1. SrPd2Ga2 [P4/nmm]: r2SCAN shear modulus G 20.7 GPa, Young's modulus 57.5 GPa, Poisson's ratio (μ) 0.39, D_calc 7.33 g/cm^3, incompressibility K 87.2 GPa, universal anisotropy index (5G_V/GR + KV/KR − 6) 1.7
2. MgHfF6 [R-3]: r2SCAN shear modulus G 24.6 GPa, Young's modulus 43.2 GPa, Poisson's ratio (μ) -0.12, D_calc 4.37 g/cm^3, incompressibility K 7.7 GPa, universal anisotropy index (5G_V/GR + KV/KR − 6) 3.8
3. Ca3Ni4Zn4 [I-43m]: r2SCAN shear modulus G 30.9 GPa, Young's modulus 81.9 GPa, Poisson's ratio (μ) 0.33, D_calc 5.20 g/cm^3, incompressibility K 78.2 GPa, universal anisotropy index (5G_V/GR + KV/KR − 6) 0.02
4. MgPt5Ge [P4/mmm]: r2SCAN shear modulus G 78.6 GPa, Young's modulus 209 GPa, Poisson's ratio (μ) 0.33, D_calc 16.1 g/cm^3, incompressibility K 201 GPa, universal anisotropy index (5G_V/GR + KV/KR − 6) 0.37
5. Ag2In2Te3Se [C2]: r2SCAN+rVV10 shear modulus G 13.4 GPa, Young's modulus 36.6 GPa, Poisson's ratio (μ) 0.37, D_calc 5.90 g/cm^3, incompressibility K 46.4 GPa, universal anisotropy index (5G_V/GR + KV/KR − 6) 1.0
6. C10H7Br2NO2 [P-1]: r2SCAN+rVV10 shear modulus G 5.9 GPa, Young's modulus 15.4 GPa, Poisson's ratio (μ) 0.30, D_calc 2.19 g/cm^3, incompressibility K 11.8 GPa, universal anisotropy index (5G_V/GR + KV/KR − 6) 5.8
7. Ba2BiAlS5 [Pnma]: r2SCAN+rVV10 shear modulus G 21.2 GPa, Young's modulus 53.1 GPa, Poisson's ratio (μ) 0.25, D_calc 4.62 g/cm^3, incompressibility K 34.2 GPa, universal anisotropy index (5G_V/GR + KV/KR − 6) 0.90
8. CaLaIn2 [I4/mmm]: r2SCAN shear modulus G 26.1 GPa, Young's modulus 66.0 GPa, Poisson's ratio (μ) 0.26, D_calc 5.74 g/cm^3, incompressibility K 46.4 GPa, universal anisotropy index (5G_V/GR + KV/KR − 6) 0.38
9. Bi3B6O14 [P1]: r2SCAN shear modulus G 50.3 GPa, Young's modulus 122 GPa, Poisson's ratio (μ) 0.22, D_calc 6.21 g/cm^3, incompressibility K 68.5 GPa, universal anisotropy index (5G_V/GR + KV/KR − 6) 0.85
10. Rh2O3(II)-type Fe2O3 [Pbcn]: r2SCAN+U shear modulus G 95.8 GPa, Young's modulus 250 GPa, Poisson's ratio (μ) 0.31, D_calc 5.38 g/cm^3, incompressibility K 215 GPa, universal anisotropy index (5G_V/GR + KV/KR − 6) 0.08 [measured: Fe2O3 (R-3c): Young's modulus 228 GPa (298 K); Fe2O3 (hematite, R-3c): shear modulus 95.2 GPa, Poisson's ratio 0.318 (sample density 5.007 g/cm3, from sound velocities), bulk modulus 207 GPa; Fe2O3 (α (hematite), R-3c): density 5.26 g/cm³]
11. NbCo3Ga2 [P4/mmm]: r2SCAN shear modulus G 82.8 GPa, Young's modulus 212 GPa, Poisson's ratio (μ) 0.28, D_calc 8.93 g/cm^3, incompressibility K 158 GPa, universal anisotropy index (5G_V/GR + KV/KR − 6) 1.1
12. FeGa2F9 [P-3m1]: r2SCAN+U shear modulus G 58.7 GPa, Young's modulus 152 GPa, Poisson's ratio (μ) 0.29, D_calc 3.71 g/cm^3, incompressibility K 123 GPa, universal anisotropy index (5G_V/GR + KV/KR − 6) 2.5